When the (001) face of tantalum (Ta) (space group Im-3m, cubic) (13.3 Å slab) is calculated with GGA-PBE, the theoretical band gap is 0.00 eV. Experimentally, bulk Ta (Im-3m) has a band gap of 0 eV (a metal, no gap). When the (100) face of alpha-cadmium sulfate (16.4 Å slab) is calculated with HSE06@PBE, the theoretical band gap is 4.63 eV. We ran PBEsol0 on the (11-20) face of ordered Si0.5Ge0.5 (space group P3m1, trigonal) (7.9 Å film with H-terminated surfaces) and found that its theoretical band gap is 2.47 eV. Experiment gives Si0.5Ge0.5 (alloy, amorphous) an optical gap of 1.45 eV (film, hydrogenated a-Si,Ge:H, about 50 at.% Ge, glow discharge, Tauc plot). When the (11-20) surface of In2Al3As5 (space group R3m) (4.1 Å film) is calculated with LDA, the theoretical band gap is 1.73 eV. When ordered BaZr0.5Ti0.5O3 (space group Fm-3m, cubic) is calculated with LDA+U, the theoretical band gap is 2.62 eV. Experiment gives BaZr0.5Ti0.5O3 (alloy, Pm-3m) a band gap of 3.3 eV (diffuse reflectance). We ran PW91 on the (100) surface of Sc2AlN3 (space group Cmc21) (10.6 Å film) and found that its theoretical band gap is 0.88 eV. We ran HSE06 on SnLi2N2 (space group P-3m1, trigonal) and found that its theoretical band gap is 3.19 eV. When the (11-20) face of Ga2NAs (space group R3m, rhombohedral) (5.4 Å slab) is calculated with LDA, the theoretical band gap is 0.30 eV. When ordered K0.5Na2.5AuO (space group I4/mmm, tetragonal) is calculated with GGA-PBEsol, the theoretical band gap is 0.89 eV. We ran HSE06 on ZnGeTe3 (space group Pm, monoclinic) (remark: doubtful: the step to a band edge, which was taken from another method's bands, may not hold here) and found that its theoretical band gap is 0.32 eV. When the (100) face of marcasite-type copper diselenide (12.4 Å slab) is calculated with GGA-PBE, the theoretical band gap is 0.00 eV. Experimentally, bulk CuSe2 (phase not stated) has a band gap of 0 eV (a metal, no gap). We ran PBE0@PBE on the (11-20) face of ferroelectric lithium tantalate (space group R3c, rhombohedral) (10.3 Å slab) and found that its theoretical band gap is 6.01 eV. Experiment gives bulk LiTaO3 (R3c) a band gap of 4.5 eV (UV absorption edge). When the (11-20) face of ordered AlP0.5Sb0.5 (space group R3m, rhombohedral) (4.1 Å slab) is calculated with HSE06, the theoretical band gap is 2.55 eV. We ran PW91 on the (110) surface of zinc-blende GaN (space group F-43m) (8.0 Å film) and found that its theoretical band gap is 1.46 eV. In the lab, bulk GaN (zincblende, F-43m) shows a band gap of 3.3 eV (0 K). When L10 PdAu (space group P4/mmm) is calculated with r²SCAN, the theoretical band gap is 0.00 eV. When the (001) face of indium(I) iodide (InI) (space group Cmcm, orthorhombic) (9.3 Å slab) is calculated with HSE06@PBE, the theoretical band gap is 2.33 eV. We ran LDA on the (100) face of beta-gallium oxide (6.0 Å slab) and found that its theoretical band gap is 2.17 eV. In experiments on bulk Ga2O3 (β, C2/m), the optical gap is 4.7 eV (single crystal, (100) face, UV transmission). We ran HSE06@PBE on the (001) surface of MgF2 (space group Pa-3) (9.9 Å film) and found that its theoretical band gap is 7.93 eV. In the lab, bulk MgF2 (P42/mnm) shows a band gap of 12.0 eV. We ran GGA-PBE on the (11-20) surface of anti-CdI2-type Ti2O (space group P-3m1) (7.4 Å film) and found that its theoretical band gap is 0.00 eV. When a sheet of 3R-MoSe2 (space group R3m) (3 layers) is calculated with HSE06@PBE, the theoretical band gap is 1.38 eV. In the lab, MoSe2 (R3m) shows an optical gap of 1.54 eV (nanostructure, 1 layer, photoluminescence). When the (110) face of magnesium silicide (Mg2Si) (space group Fm-3m, cubic) (11.2 Å slab) is calculated with HSE06@PBE, the theoretical band gap is 0.74 eV. Measurements on bulk Mg2Si (antifluorite, Fm-3m) find a band gap of 0.77 eV (0 K, indirect). We ran HSE06@PBE on a (10-10) film of Sr2MgH6 (about 9 Å thick (on the ordered crystal's own axes), with Br for the outermost H) and found that its theoretical band gap is 3.23 eV. When an atomically thin sheet of TiSeTe (space group R3m, rhombohedral) (3 ML) is calculated with PBE+D3(BJ), the theoretical band gap is 0.00 eV. We ran GGA-PBEsol on the (010) face of orthorhombic lithium thiogallate (11.8 Å slab) and found that its theoretical band gap is 2.90 eV. When bulk LiGaS2 (orthorhombic Pna21) is measured, the band gap is 4.15 eV (single crystal, optical absorption). We ran revTPSS on the (010) face of Cd3Se2S (space group Cmc21, orthorhombic) (11.0 Å slab) and found that its theoretical band gap is 1.43 eV. We ran PBE0 on Na2K2OICl (space group I4mm, tetragonal) and found that its theoretical band gap is 3.37 eV. When the (110) surface of L10 TiGa (space group P4/mmm) (9.8 Å film) is calculated with GGA-PBE, the theoretical band gap is 0.00 eV. We ran LDA on cubic barium zirconate and found that its theoretical band gap is 3.12 eV. In experiments on BaZrO3 (Pm-3m), the band gap is 5.0 eV (perovskite, powder, optical spectroscopy). We ran r²SCAN on the (110) face of cubic double perovskite BYNO (8.9 Å slab) and found that its theoretical band gap is 2.72 eV. In experiments on bulk Ba2YNbO6 (Fm-3m), the band gap is 3.8 eV (powder, diffuse reflectance). We ran HSE06@PBE on a (11-20) slab of cadmium sulfide (CdS) (approximately 8 Å thick, with Te on the outermost S sites) and found that its theoretical band gap is 2.56 eV. We ran PBE+D3(BJ) on a sheet of RuOCl2 (space group Immm) (1 layer) and found that its theoretical band gap is 0.00 eV. We ran GGA-PBE on the (110) face of cubic scandium nitride (8.0 Å slab) and found that its theoretical band gap is 0.00 eV. When bulk ScN (Fm-3m) is measured, the band gap is 0.9 eV.